Within rev-vdW-DF2, ordered Sn0.4Si0.1Ge0.5 (R3m) is found to have a c33 of 91.44 GPa, a c44 of 25.28 GPa, a ν_VRH of 0.250 and an empirical Vickers hardness estimate of 4.059 GPa.

Within PBE0@PBE, a two-dimensional crystal of ordered MoS1.5Se0.5 (C2/m) (1-layer-thick film) is found to have a computed electronic band gap of 2.91 eV. In experiments on MoS1.5Se0.5 (alloy, P63/mmc), the optical gap is 1.79 eV (1 layer, photoluminescence).

Within SevenNet-0 (machine-learned potential), B2C2La (P4/mbm) is found to have a formation enthalpy of -0.52 eV per atom.

Within PBEsol, C6Ge5Si (P31m) is found to have a m_e* of 0.33 m0.

the ordered Ta0.5Nb0.5N (0 1 0) surface (Pmc2_1) (17.2 Å slab) was studied in PBE, where its electron work function equals 3.88 eV.

Within PBEsol, the ordered In0.5Ga0.5Sb (11-20) surface (P3m1) (6.8 Å slab) is found to have an E_vac − E_VBM of 4.96 eV.

A germanium atom occupying a phosphorus lattice site in AlGaPSb (R3m) (substituted fraction x = 1/7) was studied in PBE, where its N(E) within ~0.4 eV of E_F equals 0.129 states/eV per atom.

Within PBEsol, Ge2NbTi (Cmmm) is found to have a bulk modulus of 147 GPa.